PET-MAD-S 1.6 (machine-learned potential) run on IrCu3 (C2/m, #12), (001)-plane biaxial strain: -1% finished: mean atomic volume = 12.2 Å^3/atom
r2SCAN run on AuGa2PSe2 (I-4m2, #119) finished: mean atomic volume = 23.1 Å^3/atom
PET-MAD-S 1.6 (machine-learned potential) run on TlInP2S6 (P2_1, #4) finished: mean atomic volume = 26.3 Å^3/atom
MACE-MPA-0 (machine-learned potential) run on Zn6Te5S (I222) finished: mean atomic volume = 25.1 Å^3/atom
PBEsol run on Y3Co7Au2 (R-3m, #166) finished: mean atomic volume = 15.1 Å^3/atom
PBEsol run on Pt5Ru2Al7 (Cmmm, #65) finished: mean atomic volume = 13.9 Å^3/atom
rVV10 run on TiVNb2S8 (P-3m1) finished: mean atomic volume = 19.3 Å^3/atom
PBEsol run on TaRh4Al5 (P4/mmm, #123) finished: mean atomic volume = 13.8 Å^3/atom
PET-OMAD-S (machine-learned potential) run on Ag2AlGaSe4 (I-4, #82) finished: mean atomic volume = 24.2 Å^3/atom
SevenNet-l3i5 (machine-learned potential) run on Co13Ir3 (P4/mmm, #123) finished: mean atomic volume = 11.6 Å^3/atom
r²SCAN+D3(BJ) run on C20H12N4NiS8 (P-1, #2), pressure: 1 GPa finished: mean atomic volume = 11.6 Å^3/atom; vs lab value: C20H12N4NiS8 (P-1) at ambient pressure: volume = 13.13 Å³/atom (293 K, diffraction)
r²SCAN+D3(BJ) run on Zr2I5Cl (Amm2, #38) finished: mean atomic volume = 37.5 Å^3/atom
r2SCAN run on Mg2Zn5Se2Te5 (R3m, #160) finished: mean atomic volume = 28.1 Å^3/atom
MACE-MPA-0 (machine-learned potential) run on Cd3MgO (Pm-3m) finished: mean atomic volume = 15.7 Å^3/atom
HSE06 run on Ga2BPAs2 (Imm2), +3% biaxial strain in the (001) plane finished: mean atomic volume = 19.2 Å^3/atom
BEEF-vdW run on BeHg3Se2Te2 (Cmm2, #35) finished: mean atomic volume = 30.7 Å^3/atom
PET-OMat-S+D3(BJ) (machine-learned potential) run on delafossite CuInO2 (R-3m, #166) finished: mean atomic volume = 13.9 Å^3/atom; vs lab value: volume = 13.60 Å³/atom (diffraction)
MACE-MPA-0+D3(BJ) (machine-learned potential) run on SrTa2O6 (P-31m, #162), (10-10)-plane biaxial strain: +1.2% finished: mean atomic volume = 14.8 Å^3/atom; vs lab value: unstrained SrTa2O6 (Pnma): volume = 13.12 Å³/atom (diffraction)
HSE06 run on Be2Hf (P6/mmm) finished: mean atomic volume = 13.0 Å^3/atom
PBEsol run on CaOF (C2/m, #12), (001)-plane biaxial strain: +3.6% finished: mean atomic volume = 13.3 Å^3/atom
r2SCAN run on NiCu2Al3 (P4/mmm, #123) finished: mean atomic volume = 12.5 Å^3/atom
r2SCAN run on TiHfN2 (R-3m, #166) finished: mean atomic volume = 10.6 Å^3/atom
GAM run on ZrFePt4 (F-43m, #216) finished: mean atomic volume = 17.2 Å^3/atom
HSE06+D3 run on C4H12Br4CuN2 (C2/c, #15), pressure: 9 GPa finished: mean atomic volume = 9.3 Å^3/atom